## tetragonal WO3 (space group P4/ncc), Rh substituting for W, 25% Rh
TM results
remark: doubtful: the moment doesn't fit the electron count, so bands are partly filled on this k-mesh
calculated gap between filled and empty levels: 0.000 eV

## YMn6Sn6 (space group P6/mmm)
DFT-PBEsol results
density of states within about 0.4 eV of the Fermi level: 0.592 states/eV per atom
spin polarisation near the Fermi level: -9.89 %
largest spin moment on one atom: 2.278 μB
measured: ordered moment = 1.95 μB (single crystal, for Mn, 1.5 K, single-crystal neutron diffraction)

## L10 CoPt (space group P4/mmm, tetragonal), chromium-for-platinum substitution, doped with 25% chromium
DFT-r2SCAN results
density of states within about 0.4 eV of the Fermi level: 0.780 states/eV per atom
spin polarisation near the Fermi level: -6.29 %
net spin moment of the cell: 12.63 μB
largest spin moment on one atom: 3.285 μB

## ScMnS2 (space group P4/mmm)
r2SCAN+SOC results
magnetic moment: 1.10 μB/atom